DFT results

- ordered Sn<sub>0.5</sub>Ge<sub>0.5</sub>O<sub>2</sub> (Cmmm, No. 65): GW (G0W0@HSE06) calculated lowest direct bandgap 3.673 eV
- SiC (silicon carbide) (Cmmm, No. 65), -0.8% equibiaxial strain in (001): rev-vdW-DF2 calculated band gap 0.00 eV; vs experiment: unstrained SiC (phase not stated): band gap 2.86 eV (indirect)
- K<sub>2</sub>Te (potassium telluride) (Fm-3m, No. 225), uniaxially strained by +4.5% along [001]: SCAN atomic volume 45.5 Å³ per atom; vs experiment: unstrained K2Te (Fm-3m): volume 46.50 Å³/atom (diffraction)
- W<sub>2</sub>O<sub>2</sub>I<sub>5</sub>Br<sub>3</sub> (P1, No. 1): r²SCAN+rVV10 ω<sub>max</sub>(Γ) of the simulation cell 837.2 cm^-1, ΔE<sub>mix</sub> vs. I4 WOBr<sub>4</sub> and I4 WOI<sub>4</sub> 4.606 meV per atom
- cubic Sr2Si (Fm-3m), +0.8% biaxial strain in the (001) plane: HSE calculated band gap 0.77 eV
- SrMgSb (I4/mmm, No. 139), P = 8 GPa: GGA-PBEsol (remark: without LO-TO splitting) highest Γ-point phonon frequency 274 cm^-1
- BaSrPtGe (R3m, No. 160): SCAN atomic volume 35.5 Å³ per atom
- ordered CGe<sub>0.5</sub>Si<sub>3.5</sub> (R3m, No. 160): PET-OMAD-S (machine-learned potential) compression modulus 105 GPa
- Rb2MnCl4Br2 (I4/mmm): r²SCAN highest spin moment of any atom 3.073 Bohr magnetons
- Ag2In2SeS3 (C2): HSE12 (remark: without LO-TO splitting) highest Γ-point phonon frequency 330 cm^-1
- Ti<sub>4</sub>PtZn (P4/mmm, No. 123): LDA near-Fermi-level density of states (DOS, window half-width ≈ 0.2 eV) 0.742 states/eV per atom
- Nb<sub>4</sub>TaC<sub>2</sub>N<sub>3</sub> (P-6m2, No. 187): MACE-MPA-0 (machine-learned potential) G<sub>VRH</sub> 123.4 GPa, polycrystalline Young's modulus (Hill) 330.4 GPa, elastic stiffness coefficient c<sub>11</sub> 540.4 GPa, elastic stiffness coefficient c<sub>12</sub> 254.0 GPa, elastic stiffness coefficient c<sub>13</sub> 214.2 GPa, elastic stiffness coefficient c<sub>33</sub> 637.2 GPa